First-principles data

We ran DFT-r2SCAN on KNa3NiO3 (Cc) and found that its highest spin magnetic moment among all atomic sites is 1.450 μ_B.

We ran DFT-r2SCAN on InMnHfF7 (Cmcm) and found that its highest spin magnetic moment among all atomic sites is 4.650 μ_B.

We ran DFT-PBE on MnGeS2 (C2/m) (-1% isotropic strain within the (001) plane) and found that its highest spin magnetic moment among all atomic sites is 4.181 μ_B, its energy difference ΔE with respect to the unstrained lattice is 1.468 meV/atom and its half-trace of the in-plane stress tensor (compression negative) is -1.156 GPa.

We ran DFT-r2SCAN on Cs4CdMn3F12 (R-3m) and found that its highest spin magnetic moment among all atomic sites is 4.600 μ_B.

We ran DFT-HSE06 on MgMnF4 (Cmmm) (+1% uniaxial deformation along [010]) and found that its highest spin magnetic moment among all atomic sites is 4.650 μ_B.

We ran DFT-r2SCAN on Sr2MgCr2O7 (P-421m) and found that its highest spin magnetic moment among all atomic sites is 1.860 μ_B.

When YVCo3B (P6/mmm) is calculated with DFT-PBE, the highest spin magnetic moment among all atomic sites is 0.000 μ_B.

When BaPbCrNbO6 (F-43m) is calculated with DFT-PBEsol, the highest spin magnetic moment among all atomic sites is 2.530 μ_B.

When WVMo2O8 (Pmmm) is calculated with DFT-PBEsol (remark: doubtful), the highest spin magnetic moment among all atomic sites is 0.007 μ_B.

We ran PW91 on Cs4RuPtF12 (P-3m1) and found that its highest spin magnetic moment among all atomic sites is 1.476 μ_B.

We ran revTPSS on Li3Fe3PdO8 (R-3m) (+1.6% (0001) biaxial strain, out-of-plane dimension fixed) and found that its highest spin magnetic moment among all atomic sites is 4.035 μ_B.

When LaHo3N4 (Pm-3m) is calculated with DFT-PBEsol, the highest spin magnetic moment among all atomic sites is 3.840 μ_B.

When CoTeO4 (P21/c) is calculated with DFT-r2SCAN, the highest spin magnetic moment among all atomic sites is 2.690 μ_B.

We ran DFT-HSE06 on Ca3Mn2O8 (R-3m) and found that its highest spin magnetic moment among all atomic sites is 1.780 μ_B.

When Ca4CrO6 (C2/c) is calculated with PBE+U, the highest spin magnetic moment among all atomic sites is 2.050 μ_B.

When Ti4FePb2 (I4/mcm) is calculated with DFT-PBE, the highest spin magnetic moment among all atomic sites is 0.210 μ_B.

We ran PBE+U on TlMnZr2F11 (C2/m) and found that its highest spin magnetic moment among all atomic sites is 4.700 μ_B.

We ran DFT-r2SCAN on silver chromite (C2/m) and found that its highest spin magnetic moment among all atomic sites is 2.829 μ_B.

As measured, CaCu3Ti4O12 (Im-3) has an ordered moment of 0.796 μB (for Cu, at 2 K, by neutron diffraction, on a single crystal). We ran DFT-PBE on A-site-ordered perovskite calcium copper titanate (+1.5% isotropic strain within the (001) plane) and found that its highest spin magnetic moment among all atomic sites is 0.558 μ_B, its energy difference ΔE with respect to the unstrained lattice is 5.473 meV/atom and its half-trace of the in-plane stress tensor (compression negative) is 5.829 GPa.

When Ba2CoWS6 (Fm-3m) (P = 8 GPa) is calculated with DFT-PBE, the highest spin magnetic moment among all atomic sites is 0.993 μ_B.

Measurements on unstrained BaNi2P2O8 (R-3) find an ordered moment of 2 μB (for Ni, 4.2 K, neutron diffraction). We ran DFT-PBEsol on BaNi2P2O8 (R-3) (+1.5% biaxial strain in the (10-10) plane, other dimensions held) and found that its highest spin magnetic moment among all atomic sites is 1.563 μ_B, its energy difference ΔE with respect to the unstrained lattice is 2.399 meV/atom and its half-trace of the in-plane stress tensor (compression negative) is 2.601 GPa.

When Li5VP2O9 (I4/mcm) (-0.5% isotropic strain within the (100) plane) is calculated with DFT-PBE, the highest spin magnetic moment among all atomic sites is 1.839 μ_B, the energy difference ΔE with respect to the unstrained lattice is 0.385 meV/atom and the half-trace of the in-plane stress tensor (compression negative) is -0.857 GPa.

When FeNiW2O8 (C2/m) is calculated with DFT-r2SCAN, the highest spin magnetic moment among all atomic sites is 3.740 μ_B.

In the lab, AgNiO2 (2H delafossite, charge-ordered tripled cell, P6322) shows an ordered moment of 1.552 μB (for Ni, 4 K, neutron powder diffraction). When 2H-AgNiO2 (P63/mmc) is calculated with HSE03, the highest spin magnetic moment among all atomic sites is 1.205 μ_B.

As measured, NiF2 (P42/mnm) has an ordered moment of 2 μB (rutile, for Ni). We ran DFT-PBEsol on rutile nickel fluoride (remark: not the ground state) and found that its highest spin magnetic moment among all atomic sites is 1.720 μ_B.

We ran DFT-r2SCAN on Li6PdV2F18 (C2) and found that its highest spin magnetic moment among all atomic sites is 0.960 μ_B.

We ran PBE+U on La8Fe4O17 (C2) and found that its highest spin magnetic moment among all atomic sites is 4.220 μ_B.

We ran PBE+U on LiSbMn2O6 (P4mm) and found that its highest spin magnetic moment among all atomic sites is 3.190 μ_B.

Experiment gives La2Co2O3Se2 (I4/mmm) an ordered moment of 3.53 μB (for Co, neutron powder diffraction). We ran DFT (LDA) on La2Co2O3Se2 (I4/mmm) (spins alternating (101) planes) and found that its highest spin magnetic moment among all atomic sites is 1.322 μ_B.

When CoCl2 (rhombohedral, R-3m) is measured, the ordered moment is 3.1 μB (for Co, neutron diffraction). We ran r²SCAN+rVV10 on cobalt chloride (C2/m) and found that its highest spin magnetic moment among all atomic sites is 2.596 μ_B.

We ran DFT-PBEsol on La2FeAlO6 (Fm-3m) (P = 2.5 GPa) and found that its highest spin magnetic moment among all atomic sites is 0.873 μ_B.

Measurements on unstrained FeCl2 (hexagonal, R-3m) find an ordered moment of 4.4 μB (for Fe, neutron diffraction). When ferrous chloride (C2/m) (+1% uniaxial deformation along [010]) is calculated with rev-vdW-DF2 (remark: not the ground state), the highest spin magnetic moment among all atomic sites is 3.445 μ_B.